DFT results

- CaZn3SeTe3 (space group No. 160), at a pressure of 6 GPa: HSE06 computed direct band gap 2.636 eV
- wurtzite ZnO (space group P63mc), -2% biaxial strain in the (10-10) plane: HSE06 computed direct band gap 2.518 eV, ΔE vs. the undeformed cell 5.903 meV/atom, average in-plane stress (σ_xx + σ_yy)/2 (tensile > 0) -3.930 GPa; vs measured: unstrained ZnO (P63mc): band gap = 3.2 eV (bulk)
- Mg2HgP2 (space group No. 156): HSE06 computed direct band gap 0.947 eV
- Al3P2As (space group No. 119), +3% (001) biaxial strain: PBEsol computed direct band gap 1.577 eV
- ZnIn2ZrN4 (space group No. 82): HSE06 computed direct band gap 2.851 eV
- ScAuO2 (space group No. 166), +2% (0001) biaxial strain: rev-vdW-DF2 computed direct band gap 1.996 eV
- Bi2As2STe5 (space group No. 160), constrained to the Bi2Sb2STe5 lattice: LDA computed direct band gap 0.402 eV
- KMg3ZnPAs2 (space group No. 25): LDA computed direct band gap 1.022 eV
- Ruddlesden-Popper Ba2SnO4 (space group No. 139), uniaxial strain ε = +3% along [100]: DD-r2SCANH computed direct band gap 5.556 eV
- Ga2MoWO8F2 (space group No. 115), uniaxial strain ε = +1.6% along [100]: DSH computed direct band gap 6.742 eV
- AcCuOTe (space group No. 129): r2SCAN+D4 computed direct band gap 1.448 eV
- TlSiS3 (space group No. 162), +0.5% (0001) biaxial strain: HSE06+D3(BJ) computed direct band gap 1.776 eV, ΔE vs. the undeformed cell 0.486 meV/atom, average in-plane stress (σ_xx + σ_yy)/2 (tensile > 0) 0.725 GPa
- Sr2Ag2PAs (space group No. 187), at a pressure of 1 GPa: r2SCAN computed direct band gap 0.378 eV
- Cu2CdSiSTe2Se (space group No. 8): GW (G₀W₀@HSE06) computed direct band gap 1.290 eV
- ScBiO3 (space group Cc), +1.5% biaxial strain in the (100) plane: HSE06 computed direct band gap 4.019 eV
- BaMg2AsSb (space group No. 156): r2SCANh computed direct band gap 1.881 eV
- Hg2Zn3Se4Te (space group No. 160), -1% (0001) biaxial strain: HSE06 computed direct band gap 0.617 eV, ΔE vs. the undeformed cell 1.679 meV/atom, average in-plane stress (σ_xx + σ_yy)/2 (tensile > 0) -1.008 GPa
- CdBe3S3Se (space group No. 25): r2SCAN computed direct band gap 3.121 eV
- wurtzite AlN, -2.4% (11-20) biaxial strain: HSE06 computed direct band gap 5.802 eV; vs measured: unstrained AlN (2H, P63mc): band gap = 6.2 eV (300 K)
- Ge2Sn2S3Se (space group No. 160), +1.12% shear deformation between [1-100] and [0001]: r2SCAN (remark: doubtful: it relaxed to a cell whose proportions differ from the given one's by over 8%) computed direct band gap 0.332 eV
- Na2YBiTe4 (space group No. 10), (100) in-plane biaxial strain of +2%, no out-of-plane cell relaxation: PBEsol computed direct band gap 1.378 eV
- Rb2CuAuC4 (space group Pmmm), at 1.5 GPa: Hartree-Fock+SOC (remark: doubtful: the step to a band edge, which was taken from another method's bands, may not hold here) computed direct band gap 9.182 eV
- Pb3Sn2SeTe4 (space group No. 166): optB88-vdW computed direct band gap 0.456 eV
- GaAl2Sb3 (space group No. 21): HSE06 computed direct band gap 1.407 eV
- GaAl2N3 (space group I-4m2), -1.5% uniaxial strain along [001]: PBE0 computed direct band gap 5.365 eV; vs measured: GaAl2N3 (alloy, P63mc): band gap = 4.87 eV (film, optical transmittance and reflectance)
- Ga3As2Sb (space group Pmn21): HSE06 computed direct band gap 0.626 eV
- Cs2SiCl5Br (space group No. 107): SCAN computed direct band gap 3.318 eV
- Sr2ZnO3 (space group No. 44): r2SCANh computed direct band gap 3.432 eV
- In3Ga2AlSb6 (space group No. 21): GW (G₀W₀@r2SCAN) computed direct band gap 0.630 eV
- CsK2P (space group No. 225): BEEF-vdW computed direct band gap 1.010 eV
- Sr2Ta2O7 (space group No. 63): GW (G₀W₀@PBEsol) computed direct band gap 4.678 eV; vs measured: band gap = 4.5 eV
- HgMg3S2Se2 (space group No. 25): GW (G₀W₀@r2SCAN) computed direct band gap 2.682 eV